| Crystal | Space group | System | lab value | Theory | Remark | Result |
|---|---|---|---|---|---|---|
| KLa2FeO6 | R-3 | - | - | HSE06 | - | magnetic moment 0.30 μ_B/atom |
| PdCuZnAl | P4mm | - | - | r2SCAN | - | ρ_ph(300 K) in the ab plane 6.213 uOhm cm; 300 K lattice-scattering resistivity along c 7.076 uOhm cm; electron-phonon coupling constant λ 0.344; electron mean free path λ (300 K) 14.66 nm |
| tetragonal Y4AsS3 | I4/mmm | - | - | PET-MAD-S 1.6 (machine-learned potential) | - | bulk modulus 88 GPa |
| orthorhombic KAgCu2Br4 | I222 | - | - | vdW-DF3-opt2 | - | formation energy per atom -0.81 eV atom⁻¹ |
| chalcopyrite zinc tin nitride | - | at 7.5 GPa | - | PBEsol | - | average volume per atom 12.8 Å^3/atom |
| cubic In2MnZnF6 | Fm-3m | - | - | MN12-SX | - | magnetic moment 0.50 μ_B/atom |
| hexagonal lanthanum indate (LaInO3) | P63/mmc | ε_[11-20] = -3%, uniaxial | unstrained LaInO3 (Pnma): volume = 13.97 Å³/atom (295 K, diffraction) | r2SCAN+SOC | - | average volume per atom 15.6 Å^3/atom |
| hexagonal Zr5AlC2 | P-6m2 | - | - | PET-OMAD-S (machine-learned potential) | - | lowest zone-center optical phonon frequency (negative if imaginary) 51.04 cm-1 |
| hexagonal vanadium ditelluride (VTe2) | P-6m2 | cell parameters taken from MoTe2 | - | rVV10 | - | highest spin magnetic moment among all atomic sites 1.027 μ_B |
| monoclinic NaPS2 | C2/c | - | - | r2SCAN | - | formation energy per atom -0.67 eV atom⁻¹ |
| trigonal Zn3Zr2TiN6 | P31m | - | - | PBEsol+U | doubtful: it includes the strain energy of another functional's geometry | formation energy referenced to the P3m1 phases of ZnZrN2 and ZnTiN2 9.271 meV atom⁻¹ |
| tetragonal K2MgGeSe4 | I-42m | +3.6% biaxial strain parallel to (110), zero out-of-plane strain | - | LDA | - | elastic strain energy 14.12 meV atom⁻¹; ⟨σ_∥⟩ (tension positive) 2.289 GPa |